Simulation summary

| compound | symmetry | case | functional | remark | highest spin magnetic moment among all atomic sites [μB] | experiment |
|---|---|---|---|---|---|---|
| As2 F12 Mn1 | No. 2 | sheet, 2 layers thick | rVV10 | - | 4.340 | - |
| Ruddlesden–Popper Sr$_3$Ti$_2$O$_7$ | - | Re dopant on a Sr site (9-fold site), on 1 of 12 sublattice sites | HSE | doubtful: two programs disagree under PBEsol | 0.488 | - |
| Cd1 Rb1 Tb1 Te3 | No. 63 | - | r²SCAN0 | not the ground state | 5.894 | - |
| CsVS2O8 | P-3 | - | r²SCAN+D3(BJ) | - | 1.673 | - |
| CuBC$_4$N$_4$ (copper(I) tetracyanoborate) | No. 215 | Re dopant on a Cu site, on 1 of 4 sublattice sites | r²SCAN | doubtful | 0.496 | - |
| Mo1 O4 Zr1 | No. 141 | (1 1 0) surface plane, 5.3 Å slab | TM | - | 1.712 | - |
| Cl4 Fe1 Li1 | No. 82 | (1 0 0) surface plane, 11.1 Å slab | r²SCAN | - | 3.906 | - |
| O6 U1 V2 | No. 12 | - | HSE | - | 1.432 | - |
| hexagonal delafossite ScCuO$_2$ | - | Nb dopant on a Cu site, on 1 of 8 sublattice sites | r²SCAN | doubtful: differences from other cells or methods may come from unequal k-meshes, smearings or other settings | 0.835 | - |
| Br2 Cl2 Li1 Mn1 Na1 | No. 6 | - | SCAN | - | 4.533 | - |
| ZnV2O4 | I41/amd | - | r²SCAN | - | 1.554 | ordered moment = 0.65 μB (for V, 1.8 K, neutron powder diffraction) |
| GeS$_2$ (germanium disulphide) | No. 122 | In dopant on a Ge site, on 1 of 16 sublattice sites | LAK | - | 0.082 | - |
| Cu3 O6 V1 | No. 36 | - | HSE | - | 0.767 | - |
| Cr1 Li1 Se2 | No. 166 | - | OFR2 | - | 3.049 | - |
| Ca1 Co1 F4 | No. 88 | - | HSEsol | - | 2.683 | - |
| Ba2 Ir1 O6 Zn1 | No. 225 | - | HLE16 | not the ground state | 1.432 | - |